1. MnAl12 (Im-3, cubic): r2SCAN unit cell dimension a 7.406 Å, ρ 3.096 g/cm3, ⟨dNN⟩ 2.641 Å [experiment: a = 7.5 Å (1/0 cubic approximant)]
2. KRb3Li4Te4 (I4mm, tetragonal), -1% (001) biaxial strain: HSE06 unit cell dimension a 6.884 Å, lattice parameter c 15.97 Å, ρ 3.659 g/cm3, ⟨dNN⟩ 3.111 Å, smallest first-neighbour distance of rubidium 3.634 Å, longest Rb–X distance (X = first-shell neighbor) 3.794 Å
3. SeO2 (Pmc21, orthorhombic): HSE06+D3 unit cell dimension a 5.071 Å, lattice parameter b 4.502 Å, ρ 4.138 g/cm3, ⟨dNN⟩ 1.676 Å, smallest first-neighbour distance of oxygen 1.617 Å, longest O–X distance (X = first-shell neighbor) 1.791 Å [experiment: SeO2 (downeyite, P42/mbc): density 4.161 g/cm³ (X-ray)]
4. Cd2LaRh (Cmcm, orthorhombic): r2SCAN unit cell dimension a 4.252 Å, lattice parameter b 9.828 Å, lattice parameter c 8.709 Å, ρ 8.518 g/cm3, ⟨dNN⟩ 2.719 Å, smallest first-neighbour distance of rhodium 2.584 Å
5. Al7Sb5As2 (R3m, rhombohedral), -2% (0001) biaxial strain: r2SCAN unit cell dimension a 4.187 Å, lattice parameter c 74.08 Å, ρ 4.197 g/cm3, ⟨dNN⟩ 2.564 Å, smallest first-neighbour distance of antimony 2.612 Å, longest Sb–X distance (X = first-shell neighbor) 2.668 Å
6. ScBiO3 (Cc, monoclinic), at 5 GPa: PBEsol unit cell dimension a 9.671 Å, lattice parameter b 5.642 Å, lattice parameter c 9.914 Å, ρ 7.796 g/cm3, ⟨dNN⟩ 2.089 Å, smallest first-neighbour distance of scandium 2.052 Å
7. BaCoBi2 (Cmcm, orthorhombic), spin polarization neglected: r2SCAN unit cell dimension a 4.957 Å, lattice parameter b 18.60 Å, lattice parameter c 4.950 Å, ρ 8.940 g/cm3, ⟨dNN⟩ 2.854 Å
8. FeCoSi (Pnma, orthorhombic), at 2.5 GPa: PBEsol unit cell dimension a 4.804 Å, lattice parameter b 3.663 Å, lattice parameter c 6.966 Å, ρ 7.741 g/cm3, ⟨dNN⟩ 2.278 Å, smallest first-neighbour distance of silicon 2.265 Å [experiment: FeCoSi (Pnma): a = 4.942, b = 3.776, c = 7.172 Å (powder, Guinier X-ray diffraction, on the paper's own axes)]
9. In4Al3As4P3 (R3m, rhombohedral), at 1.5 GPa: r2SCAN unit cell dimension a 4.093 Å, lattice parameter c 70.47 Å, ρ 4.544 g/cm3, ⟨dNN⟩ 2.480 Å, smallest first-neighbour distance of phosphorus 2.343 Å, longest P–X distance (X = first-shell neighbor) 2.554 Å
10. Ge3Si3C2 (Pm, monoclinic), +0.5% (001) biaxial strain: r2SCAN unit cell dimension a 5.978 Å, lattice parameter b 3.532 Å, lattice parameter c 6.184 Å, ρ 4.149 g/cm3, ⟨dNN⟩ 1.993 Å, smallest first-neighbour distance of carbon 1.581 Å
11. Ag3Cl5 (C2/m, monoclinic): r2SCAN unit cell dimension a 11.22 Å, lattice parameter b 6.101 Å, lattice parameter c 7.931 Å, ρ 4.289 g/cm3, ⟨dNN⟩ 2.465 Å, lattice angle β of the conventional cell 134.4 deg
12. CsPo (Pbam, orthorhombic): r2SCAN unit cell dimension a 6.259 Å, lattice parameter b 11.81 Å, lattice parameter c 5.255 Å, ρ 5.846 g/cm3, ⟨dNN⟩ 3.430 Å, closest interatomic contact involving cesium 3.850 Å
13. CdZn3O4 (R-3m, rhombohedral), -1% (0001) biaxial strain: r2SCAN unit cell dimension a 3.063 Å, lattice parameter c 30.89 Å, ρ 7.394 g/cm3, ⟨dNN⟩ 2.163 Å, smallest first-neighbour distance of cadmium 2.325 Å, longest Cd–X distance (X = first-shell neighbor) 2.325 Å
14. Y4RuNi3 (I4/mmm): r2SCAN unit cell dimension a 4.771 Å, lattice parameter c 27.05 Å, ρ 6.826 g/cm3, ⟨dNN⟩ 2.915 Å, smallest first-neighbour distance of nickel 2.907 Å, longest Ni–X distance (X = first-shell neighbor) 2.935 Å
15. Hf6SnBi2 (P-62m, hexagonal), +3% [0001] uniaxial strain: r2SCAN unit cell dimension a 7.589 Å, lattice parameter c 4.166 Å, ρ 12.85 g/cm3, ⟨dNN⟩ 2.904 Å, smallest first-neighbour distance of bismuth 2.919 Å, longest Bi–X distance (X = first-shell neighbor) 3.117 Å
16. TaNbS4 (R3m): r²SCAN+D3(BJ) unit cell dimension a 3.342 Å, lattice parameter c 35.78 Å, ρ 5.787 g/cm3, ⟨dNN⟩ 2.468 Å